Simulation summary

crystal  space group  method  remark  enthalpy of formation [eV atom⁻¹]  measured
Zr2PdAu3Al2  P3m1  GGA-PBEsol  -  -0.68  -
Ba2HgO3  No. 166  r²SCAN  -  -2.12  -
C40 VSi2  P6222  rVV10  -  -0.34  formation enthalpy -0.388 eV per atom (give or take 0.021, by high-temperature calorimetry)
AsCTiW  No. 187  HSE  -  -0.54  -
GeSi3TiZr  No. 5  PET-OMat-S (machine-learned potential)  -  -0.49  -
Hf3N4Ta  No. 123  r²SCAN  -  -1.65  -
In2O6Sr3  No. 139  r²SCAN  -  -2.46  -
RuCuAl4  R-3m  HSE  doubtful: it includes the strain energy of another functional's geometry  -0.30  -
Ag2S2SnTe  No. 36  GGA-PBEsol  -  -0.17  -
BeHgS3Zn  No. 156  DFT-LDA  -  -0.70  -
GaInSTe2  No. 8  MACE-MPA-0+D3(BJ) (machine-learned potential)  -  -0.37  -
AgGaSTe  No. 24  HSE  -  -0.49  -